Computed values

Within r²SCAN+rVV10, SrNiSi [P4/nmm, tetragonal] is found to have a calculated electronic band gap of 0.00 eV.
K$_{3}$Mn$_{2}$As$_{2}$F$_{13}$ [C2/m, monoclinic] was studied in r²SCAN+U, where its volume equals 15.4 Å³/atom.
Within r²SCAN+U, potassium manganese chloride [Pnma, orthorhombic] is found to have a largest altermagnetic band splitting of 0.02 eV, a mean altermagnetic band splitting of 0.002 eV and an E(lowest non-altermagnetic order) − E(lowest altermagnetic order) of 0.0 meV per magnetic atom.
thiospinel CoRh$_{2}$S$_{4}$ was studied in r2SCAN, where its total magnetic moment per atom equals 0.00 Bohr magnetons per atom.
Within r2SCAN, GdSeF [P4/nmm, tetragonal] is found to have a volume of 18.3 Å³/atom.
alpha-sodium amide was studied in r2SCAN, where its ΔH$_{f}$ equals -0.41 eV/atom. Experiment gives it a formation enthalpy of -0.321 eV per atom (at 298 K, from a table of selected values).
Within PBEsol, harmonic, RbKNaSb [F$\bar{4}$3m, cubic] (element: Na) is found to have a lowest Γ-point optical phonon frequency (PBEsol, negative if imaginary) of 65 cm⁻¹, a highest Γ-point phonon frequency without LO-TO splitting (PBEsol) of 128 cm⁻¹, a lowest phonon frequency at cell-doubling q-points (PBEsol, negative if imaginary) of 32 cm⁻¹, a GGA-PBEsol frequency of the leading phonon instability (negative, 0 if absent) of 0 cm⁻¹, an upper edge of the PBEsol phonon spectrum of 150 cm⁻¹ and an average phonon wavenumber in GGA-PBEsol of 88 cm⁻¹.
Within r²SCAN, by a search for non-collinear orders, SrMnAsF [P4/nmm, tetragonal] is found to have a net moment μ$_{net}$ with unconstrained spin directions of 0.00 μB per formula unit.
Within HSE06, Pb$_{3}$Zn$_{3}$WO$_{6}$(PO$_{4}$)$_{2}$ [P321, trigonal] is found to have a calculated electronic band gap of 4.59 eV.
Hf$_{2}$RuPt [Fm$\bar{3}$m, cubic] was studied in r2SCAN, where its largest atomic magnetic moment equals 0.22 μ_B, its magnetisation μ$_{0M}$ equals 0.03 T, its absolute spin polarisation at the Fermi level equals 2 % and its FM stabilisation energy against the most favourable competing order equals 2 meV per magnetic atom.
Within r²SCAN+U fit to orders, mean field, NiFeO(PO$_{4}$) [C2/c, monoclinic] (transition: Néel) is found to have a MFA antiferromagnetic transition temperature T_N by energy-mapping analysis of 361 K.
Sb$_{2}$O$_{2}$(SO$_{4}$) [P2$_{1}$2$_{1}$2, orthorhombic] was studied in PBE, where its ΔH$_{f}$ equals -1.31 eV/atom.